formula & space group & case & experiment & method & volume per atom [Å³ per atom] \\
\hline
HfCrN & No. 65 & - & - & MACE-MPA-0 (machine-learned potential) & 12.3 \\
buetschliite (K$_{2}$CaC$_{2}$O$_{6}$) & - & (10$\bar{1}$0) in-plane biaxial strain of -2% & unstrained K2CaC2O6 (R-3m): volume 13.83 Å³/atom (diffraction) & PBEsol & 13.3 \\
In$_{4}$GaYN$_{6}$ & No. 8 & - & - & PBEsol & 15.0 \\
ReO3-type tungstia & - & -1.2% uniaxial strain parallel to [111] & unstrained WO3 (P21/c): volume 13.24 Å³/atom (diffraction) & PBEsol & 13.8 \\
calcite-type manganous carbonate & - & - & volume 10.28 Å³/atom (diffraction) & PBE+U & 10.7 \\
ScNbP$_{2}$Br$_{2}$ & No. 6 & - & - & PET-OMAD-S+D3(BJ) (machine-learned potential) & 21.5 \\
sillimanite (Al$_{2}$SiO$_{5}$) & - & - & volume 10.37 Å³/atom (diffraction) & PBEsol & 10.5 \\
SnGe2Si3N8 & C2/m & +1.2% uniaxial strain along [100] & - & PET-OMat-S (machine-learned potential) & 9.9 \\
Mo$_{2}$SSe$_{2}$Te & No. 8 & - & - & PBE+D3(BJ) & 20.1 \\
CsLiCaF$_{4}$ & No. 123 & - & - & PBE & 21.0 \\
HfZrN$_{2}$ & No. 187 & - & - & PW91 & 11.9 \\
CdZnO$_{2}$ & No. 160 & (0001) in-plane biaxial strain of -1% & - & PBEsol & 13.6 \\
BiSb$_{3}$Se$_{2}$Te$_{3}$S & No. 8 & - & - & PBE+D3(BJ) & 29.1 \\
In5Al3P8 & R3m & R3m order with 12% unlike pairs & - & GFN1-xTB (tight binding) & 24.7 \\
W2CGe & P63/mmc & - & - & MACE-MPA-0 (machine-learned potential) & 13.0 \\
Ga$_{2}$SeS & No. 160 & - & - & PBE+D3(BJ) & 23.0 \\